{"compound": "Ta3NbC2", "space_group": "P3m1", "method": "MS2", "remark": "doubtful: it includes the strain energy of another functional's geometry", "E_form [eV per atom]": -0.58}
{"compound": "rock-salt CaSe", "system": "+2% uniaxial strain along [001]", "method": "MACE-MPA-0+D3(BJ) (machine-learned potential)", "mean atomic volume [Å³ per atom]": 25.9}
{"compound": "fluorite-type LaH₂", "system": "+1% biaxial strain in the (001) plane", "method": "DFT (LDA)", "density of states within about 0.2 eV of the Fermi energy [states/eV per atom]": 0.317, "mean Fermi speed [10⁵ m/s]": 5.086, "energy relative to the unstrained structure [meV per atom]": 0.632, "average in-plane stress (tensile positive) [GPa]": 0.761}
{"compound": "cubic scandium lead sulfide (Sc₃PbS₄)", "space_group": "Pm-3m, No. 221", "method": "DFT-PBEsol", "incompressibility [GPa]": 90}
{"compound": "Ga2PN", "space_group": "P3m1", "method": "DFT-PBEsol", "remark": "without LO-TO splitting", "highest-frequency Γ mode without LO–TO splitting [cm-1]": 562}
{"compound": "infinite-layer CaCuO₂", "system": "+2% biaxial strain in the (100) plane", "method": "DFT-PBEsol", "e-ph coupling constant": 0.123, "electron mean free path at 300 K [nm]": 26.39}
{"compound": "tetragonal Zn₂STe", "space_group": "P-4m2, No. 115", "system": "+1.5% biaxial strain in the (001) plane", "method": "LAK", "mean atomic volume [Å³ per atom]": 25.4}
{"compound": "β-Sn", "system": "+2.4% biaxial strain in the (001) plane, other dimensions held", "method": "DFT-r2SCAN", "density of states within about 0.2 eV of the Fermi energy [states/eV per atom]": 0.474, "mean Fermi speed [10⁵ m/s]": 13.05, "direction-averaged Drude plasma frequency [eV]": 8.832, "basal-plane Drude plasma energy ħω_p [eV]": 9.149, "c-axis Drude plasma frequency [eV]": 8.162, "direction-averaged resistivity scaling figure of merit (ρ0λ) [10⁻¹⁶ Ω m²]": 8.898}
{"compound": "trigonal B₃AlP₄", "space_group": "P3m1, No. 156", "method": "DFT (LDA)", "density of states within about 0.2 eV of the Fermi energy [states/eV per atom]": 0.134}
{"compound": "Nb", "space_group": "Im-3m", "method": "DFT-PBEsol", "incompressibility [GPa]": 183, "experimental value": "bulk modulus 171.8 GPa (bcc, 298 K, derived from single-crystal elastic constants)"}
{"compound": "MgCdS2", "space_group": "P3m1", "system": "+3% uniaxial strain along [0001], other dimensions held", "method": "PBE+D3(BJ)", "energy relative to the unstrained structure [meV per atom]": 4.945, "uniaxial tensile stress (negative in compression) [GPa]": 2.687}
{"compound": "rhombohedral MgCN₂", "space_group": "R-3m, No. 166", "method": "DFT-PBEsol", "remark": "without LO-TO splitting", "highest-frequency Γ mode without LO–TO splitting [cm-1]": 2146}
{"compound": "cubic yttrium platinum arsenide (YPtAs)", "space_group": "F-43m, No. 216", "method": "DFT-PBEsol", "calculated electronic band gap [eV]": 0.00}
{"compound": "anti-CdI2-type Ta₂C", "system": "+3% uniaxial strain along [0001]", "method": "DFT-r2SCAN", "remark": "doubtful", "mean Fermi speed [10⁵ m/s]": 4.256}
{"compound": "Ti2Ag", "space_group": "I4/mmm", "method": "PET-OMAD-S (machine-learned potential)", "GH [GPa]": 31.68, "Young's modulus E in the Hill approximation [GPa]": 86.30, "c11 [GPa]": 165.1, "c12 [GPa]": 40.50, "c13 [GPa]": 99.55, "c33 [GPa]": 141.7}
{"compound": "trigonal Ti₂AgAl intermetallic", "space_group": "P3m1, No. 156", "method": "PET-MAD-S 1.6 (machine-learned potential)", "c44 [GPa]": 32.71, "Poisson's ratio from the Hill-averaged bulk and shear moduli": 0.398, "polycrystalline longitudinal sound velocity [km s⁻¹]": 4.551, "shear sound speed (polycrystalline) [km s⁻¹]": 1.875, "ΘD (elastic) [K]": 246.1}
{"compound": "trigonal scandium aluminum nitride (ScAlN₂)", "space_group": "P3m1, No. 156", "system": "-4.5% biaxial strain in the (0001) plane, other dimensions held", "method": "DFT-PBEsol", "average distance from each atom to its closest neighbor [Å]": 1.885, "shortest bond length from Al to its first coordination sphere [Å]": 1.840, "longest Al bond length in the first coordination shell [Å]": 1.901}
{"compound": "zircon-type YAsO₄", "method": "DFT-PBEsol", "mean atomic volume [Å³ per atom]": 13.1, "experimental value": "volume 12.40 Å³/atom (diffraction)"}
{"compound": "orthorhombic W₂IrPt intermetallic", "space_group": "Pmm2, No. 25", "method": "SevenNet-l3i5 (machine-learned potential)", "mean atomic volume [Å³ per atom]": 15.4}
{"compound": "bcc Ta", "system": "-1.5% biaxial strain in the (001) plane", "method": "DFT-PBEsol", "mean atomic volume [Å³ per atom]": 17.5, "experimental value": "unstrained Ta (Im-3m): volume 18.06 Å³/atom (diffraction)"}
{"compound": "tetragonal Nb₂W₂CN", "space_group": "P4mm, No. 99", "method": "DFT-PBEsol", "softest optical mode frequency at q = 0 (negative if unstable) [cm-1]": 125.3, "ab-plane electron-phonon resistivity at 300 K [micro-ohm cm]": 19.14, "phonon-limited resistivity along the c axis at 300 K [micro-ohm cm]": 33.70, "e-ph coupling constant": 0.531, "electron mean free path at 300 K [nm]": 6.781}
{"compound": "trigonal indium gallium phosphide (InGaP₂)", "space_group": "P3m1, No. 156", "method": "r2SCAN+rVV10", "average electron effective mass [m₀]": 0.12, "experimental value": "InGaP2 (alloy, F-43m): electron mass 0.092 m_e (film, optically detected cyclotron resonance)"}
{"compound": "Ag", "space_group": "Fm-3m", "method": "DFT-PBE", "ΘD (elastic) [K]": 213.4, "experimental value": "Debye temperature 225 K (fcc)"}
{"compound": "tetragonal beryllium zinc sulfide (BeZnS₂)", "space_group": "P-4m2, No. 115", "system": "-2.4% uniaxial strain along [100]", "method": "PET-OMAD-S (machine-learned potential)", "κl,avg (300 K) [W/m-K]": 32.01, "phonon thermal conductivity perpendicular to the c-axis at 300 K [W/m-K]": 36.41, "lattice thermal conductivity in the c direction at 300 K [W/m-K]": 23.21, "average lattice thermal conductivity of the isotopically pure crystal at 300 K [W/m-K]": 35.74}
{"compound": "rock-salt RbI", "method": "DFT-PBE", "Poisson's ratio from the Hill-averaged bulk and shear moduli": 0.280, "polycrystalline longitudinal sound velocity [km s⁻¹]": 2.173, "shear sound speed (polycrystalline) [km s⁻¹]": 1.201, "ΘD (elastic) [K]": 106.3, "experimental value": "Poisson's ratio 0.304 (NaCl structure, polycrystal, 298 K, Voigt-Reuss-Hill average of single-crystal constants, from single-crystal elastic constants), longitudinal speed of sound 2.25 km/s (at 298 K), transverse speed of sound 1.179 km/s (NaCl structure, polycrystal, derived from elastic constants and density, VRH average), Debye temperature 103 K (from elastic constants)"}
{"compound": "tetragonal titanium molybdenum carbide (TiMoC)", "space_group": "I4₁md, No. 109", "method": "DFT (LDA)", "density of states within about 0.2 eV of the Fermi energy [states/eV per atom]": 0.686}
{"compound": "trigonal indium gallium nitride (In₂GaN₃)", "space_group": "P-3m1, No. 164", "method": "PET-OMAD-S (machine-learned potential)", "E_form [eV per atom]": 0.09}
{"compound": "α-B", "space_group": "R-3m", "system": "at 7.5 GPa", "method": "DFT-PBEsol", "remark": "without LO-TO splitting", "highest-frequency Γ mode without LO–TO splitting [cm-1]": 1226}
{"compound": "cubic Li₈SeS₃", "space_group": "Pm-3m, No. 221", "method": "PET-OMat-S (machine-learned potential)", "E_form [eV per atom]": -1.33}
{"compound": "zinc-blende AlAs", "space_group": "F-43m, No. 216", "system": "-0.8% uniaxial strain along [001]", "method": "PET-OMAD-S (machine-learned potential)", "energy relative to the unstrained structure [meV per atom]": 0.275, "uniaxial tensile stress (negative in compression) [GPa]": -0.492}
{"compound": "CsKH2F4", "space_group": "I422", "method": "DFT-PBEsol", "hole effective mass (harmonic mean over directions) [m₀]": 2.915, "largest normal-mode wavenumber at the simulation cell's Brillouin-zone center [cm-1]": 1773}
{"compound": "monoclinic TlBiTeSe", "space_group": "C2/m, No. 12", "method": "PET-OMAD-S (machine-learned potential)", "mean atomic volume [Å³ per atom]": 30.9}